Calculated properties

formula  symmetry  system  functional  remark  electron affinity [eV]  experiment
GeBi2Te4  R-3m, #166  ultrathin sheet, 1-layer-thick film  r2SCAN+rVV10  -  4.17  -
lautite (CuAsS)  -  (010) slab, 5.7 Å thick film  DFT-PBE  -  4.01  -
ordered In0.5Ga0.5As(11-20) slab  P3m1, #156  10.5 Å thick film  r2SCAN+D4  -  4.10  -
CsRbClI  R3m  (11-20) surface, 7.7 Å film  hybrid DFT (HSE06)  -  1.49  -
InBP2(11-20) slab  R3m, #160  7.3 Å thick film  DFT-PBEsol  -  4.49  -
PtSnS4  P2/m, #10  ultrathin sheet, 2-layer  PBE+D3(BJ)  -  4.83  -
sodium sulfhydrate(010) slab  P21/m, #11  9.0 Å thick film  DFT (r2SCAN)  -  1.82  -
ordered In0.5Ga0.5P0.5Sb0.5(11-20) slab  R3m, #160  8.6 Å thick film  PBE+D3(BJ)  -  3.95  -
2H-carborundum(10-10) slab  -  10.7 Å film with H-terminated surfaces  RPBE  -  2.13  -
Cd2PI(11-20) slab  R3m, #160  6.5 Å thick film  DFT-PBE  -  3.74  -
B1 rubidium bromide(110) slab  -  12.4 Å thick film  DFT-PBE  -  1.76  -
boron monoarsenide  Fmm2, #42  ultrathin sheet, 4-layer  DFT (r2SCAN)  -  4.37  -
LuYLa2O6(11-20) slab  P3m1, #156  3.8 Å thick film  DFT-PBE  -  1.62  -
In2NP(11-20) slab  P3m1, #156  3.9 Å thick film  DFT-PBE  -  3.82  -
α-GeSe  Pnma  sheet, 2 layers  DFT (LDA)  -  3.85  GeSe (Pnma): electron affinity = 4.27 eV (ionisation energy less the band gap)
Ga3AsSb2(11-20) slab  P3m1, #156  4.2 Å thick film  DFT-PBEsol  -  3.88  -
beta-trisilicon tetranitride(0001) slab  P63/m, #176  4.4 Å thick film  DFT-PBEsol  -  4.59  Si3N4 (amorphous): electron affinity = 2.1 eV
anhydrous calcium sulfate(110) slab  F-43m, #216  9.0 Å thick film  PBE0@PBE  -  1.83  -
Ga3InN4  Cm  (010) surface, 5.0 Å film  DFT-PBE  -  4.61  -
AlIn2Sb2As(11-20) slab  P3m1, #156  4.4 Å thick film  HSEsol  -  3.52  -
ordered InP0.6Sb0.4(100) slab  Imm2, #44  4.3 Å thick film  r2SCAN+D3(BJ)  -  3.58  -
zinc-blende GaN  F-43m  (110) surface, 8.0 Å film  HSE06@PBE  -  4.06  GaN (wurtzite, P63mc): electron affinity = 4.1 eV (298 K)
TiGeO4  Cmmm  (100) surface, 9.6 Å film  DFT-PBEsol  -  6.41  -
ordered GaSe0.5S0.5  C2/m, #12  ultrathin sheet, 2-layer  r2SCAN+D3(BJ)  -  3.63  -
AlTaO4  Pbcn  (010) surface, 17.1 Å film  DFT-PBE  -  3.68  -
Hg2CdTe3(010) slab  Imm2, #44  13.8 Å thick film  DFT-PBEsol  -  4.42  -
Y3LaO6(010) slab  Cm, #8  3.7 Å thick film  DFT-PBE  -  1.83  -
anatase titanium(IV) oxide(100) slab  I41/amd, #141  7.6 Å thick film  DFT-PBE  -  4.80  TiO2 (anatase, I41/amd): electron affinity = 3.9 eV
MgSiO3  C2/m  (100) surface, 18.5 Å film  HSE06@PBE  -  2.67  -
Nb3N5(001) slab  Cmcm, #63  10.3 Å thick film  DFT (LDA)  -  4.15  -
ordered InTe0.5Se0.5  R3m, #160  ultrathin sheet, 2-layer  PBE+D4  doubtful  4.25  -
SnSi2Ge3  P3m1  (11-20) surface, 6.1 Å film, hydrogen-capped  revPBE  -  2.94  -